Computed values

Na₆SbBi(112̄0) [P6̄m2, No. 187] (slab thickness = 5.4 Å) was studied in HSE06, where its VBM depth below vacuum equals 3.11 eV.
Within PBE, α-copper indium selenide is found to have a VRH shear modulus G of 21.67 GPa, a Young's modulus E in the Hill approximation of 57.26 GPa, a second-order elastic constant C11 of 70.50 GPa, a second-order elastic constant C12 of 44.62 GPa, a second-order elastic constant C13 of 44.75 GPa and a second-order elastic constant C33 of 71.27 GPa. Measurements on it find a shear modulus of 21.81 GPa (polycrystal, 295 K, from pulse-echo speeds of sound) and a Young's modulus of 58.94 GPa (polycrystal, 295 K, from pulse-echo speeds of sound).